lithium phosphide (Li3P) (#225), (331) slab; r2SCAN+rVV10; surface energy: 0.81 J/m2
calcium zinc oxysulfide (CaZnOS) (#186); a hybrid's calculation of manganese's light (HSE06 ΔSCF on r2SCAN+U's structure, scaled to measurement); energy of Mn²⁺'s emission: 1.94 eV
ZnTe doped to 10^16.9 cm⁻³ with silver and grown at 620 °C with the anion chemical potential a fraction 1 of the way from the anion-poor to the anion-rich limit; VASP (PBEsol) (remark: an upper limit); log10 of the compensating charge per cm³: 12
BaPtZn (#129); r2SCAN; volume: 25.2 Å³/atom
ZrIn2 (#141); r2SCAN; energy of formation: -0.40 eV/atom; vs experiment: formation enthalpy = -114.6 kJ/mol (298 K, drop solution calorimetry in liquid aluminium)
GaSb, doped with 10^19 cm⁻³ Zn, grown at 650 °C with anion share 0.3; VASP (PBEsol); log10 of the holes per cm³: 19.63; acceptor level: 0.0105 eV; log10 of the compensating charge per cm³: 14.98; log10 of the solubility per cm³: 20.60; supersaturation: -0.644 eV
ErAuH (R-3m); r2SCAN (remark: 4f moments left out); net moment: 0.00 μB/atom
LaIrSi3 (#107); r2SCAN; density: 7.60 g/cm³; energy above competing phases: -74 meV/atom; cohesive energy: 5.91 eV/atom; states at Fermi level: 0.31 per eV per atom
In knocked out of InAs at −2.3% strain; PBEsol Born-Oppenheimer dynamics; displacement threshold: 8.18 eV
(0001)-oriented NaAg2BiCl6 surface (#148); HSE06, with the vacuum from r2SCAN+rVV10; ionisation energy by HSE06: 8.20 eV; electron affinity by HSE06: 3.88 eV
Ni2Th2CmN5 (Immm); r2SCAN; largest atomic moment: 6.49 μB; lead of parallel spins over the best other order: 35 meV per magnetic atom
CsNa (#227); r2SCAN+rVV10; net moment: 0.00 μB/atom